DFT results

We ran r²SCAN on CsAsTeO6 in P312, #149 and found that its bulk modulus is 63 GPa.
When Ga3Ca5 in I4/mcm, #140 is calculated with r²SCAN, the bulk modulus is 33 GPa.
When Pd8GaGe2 in C2/m is calculated with r²SCAN, the bulk modulus is 160 GPa.
When L12 Pt3Co is calculated with r²SCAN+rVV10, the bulk modulus is 255 GPa.
When As2SeS2 in P2_1/c, #14 is calculated with r²SCAN+rVV10, the bulk modulus is 20 GPa.
When GaTa3C in Cmcm, #63 is calculated with r²SCAN, the bulk modulus is 234 GPa.
When Ni6TbGe4 in P-6m2, #187 is calculated with r²SCAN, the bulk modulus is 165 GPa.
We ran r²SCAN+rVV10 on GaZnAgPo3 in Cm, #8 and found that its bulk modulus is 43 GPa.
When GaNa5Ge2 in P2_1/m, #11 is calculated with r²SCAN, the bulk modulus is 22 GPa.
When SiTeS in P2_1/c, #14 is calculated with r²SCAN+D4, the bulk modulus is 17 GPa.
When SiSe in P21/c is calculated with r²SCAN, the bulk modulus is 20 GPa.
We ran r²SCAN+rVV10 on GaZnMn in P6_3/mmc, #194 and found that its bulk modulus is 91 GPa.
When inverse perovskite Sr3SbN is calculated with r²SCAN+rVV10, the bulk modulus is 52 GPa.
We ran r²SCAN+rVV10 on ordered MgTe0.5Se0.5 in P-4m2, #115 and found that its bulk modulus is 44 GPa.
We ran r²SCAN on Sc3SbTe2 in C2/c, #15 and found that its bulk modulus is 67 GPa.
We ran r²SCAN on Na2Ti2As2O in I4/mmm and found that its bulk modulus is 67 GPa.
When Bi2SrO6 in P-31m, #162 is calculated with r²SCAN+rVV10, the bulk modulus is 86 GPa.
When SrBe3O4 in P-62c is calculated with r²SCAN, the bulk modulus is 148 GPa.
When Li4Sr2MgGe2N6 in C2/m is calculated with r²SCAN, the bulk modulus is 92 GPa.
We ran r²SCAN on IrNi3Er4 in Pmm2, #25 and found that its bulk modulus is 95 GPa.
When GaEr4S2 in Cmcm, #63 is calculated with r²SCAN, the bulk modulus is 84 GPa.
We ran r²SCAN on ZrCu2Sr2S5 in C2/m, #12 and found that its bulk modulus is 63 GPa.
We ran r²SCAN+U on triiron tetraoxide (Fe3O4) in Cmcm, #63 and found that its bulk modulus is 197 GPa. In the lab, Fe3O4 (spinel, Fd-3m) shows a bulk modulus of 184 GPa (powder, 298 K, isothermal, third-order Birch-Murnaghan fit, high-pressure X-ray diffraction).
When aluminum orthoarsenate (AlAsO4) in P3_121, #152 is calculated with r²SCAN, the bulk modulus is 34 GPa. Measurements on AlAsO4 (P3121) find a bulk modulus of 36 GPa (low-quartz type, single crystal, single-crystal X-ray diffraction in diamond-anvil cell).